CrNb2Se2S4 in Pm / HSE06 / calculated band gap 0.00 eV
CoTeS2 in R-3m / r2SCAN / calculated band gap 0.00 eV
Sr2HfSnO6 in P21/c / r2SCAN / calculated band gap 4.99 eV
LaPdBi in P63mc / r2SCAN+rVV10 / calculated band gap 0.00 eV; vs measured: LaPdBi (F-43m): band gap = 0.05 eV (polycrystal, thermal activation of resistivity above room temperature)
K9Y3Si12O32F2 in P-1 / HSE06 / calculated band gap 6.48 eV
MgCoF6 in R-3 / HSE06 / calculated band gap 3.68 eV
SnF3 in P42/mcm / HSE06 / calculated band gap 4.14 eV
Mg2Au6Zn in P42/mnm / HSE06 / calculated band gap 0.00 eV
Tl2CuBr4 in P4/mmm / r2SCAN+U+rVV10 / calculated band gap 0.77 eV
Pd6Au5Sb in Immm / r2SCAN / calculated band gap 0.00 eV
FrMnAs in P4/nmm / r2SCAN+rVV10 / calculated band gap 0.88 eV
Fe3O2(O2)3 in R-3m / HSE06 / calculated band gap 0.00 eV
Mn2GaCr3S8 in R-3m / HSE06 / calculated band gap 1.80 eV
Li2AlRhO4 in C2/m / r2SCAN / calculated band gap 2.02 eV
LaBi2O4F in P4/mmm / HSE06 / calculated band gap 2.07 eV
KNa2Sn2Cl7 in Imm2 / HSE06 / calculated band gap 2.50 eV
C20H20CuN10O8 in P-1 / r2SCAN+rVV10 / calculated band gap 1.58 eV
Ba2Pd6BiTe in C2/m / r2SCAN+rVV10 / calculated band gap 0.00 eV
RaUAs2 in R-3m / HSE06 / calculated band gap 0.24 eV
AlIrO4 in I41md / HSE06 / calculated band gap 0.76 eV
CrPd5Bi in P4/mmm / r2SCAN / calculated band gap 0.00 eV
HgAsP in P3m1 / GW (G₀W₀@r2SCAN) / calculated band gap 1.00 eV
K3AmSi2O7 in Cmcm / HSE06 / calculated band gap 3.35 eV
Li6NiBr8 in Fm-3m / r2SCAN+U / calculated band gap 2.79 eV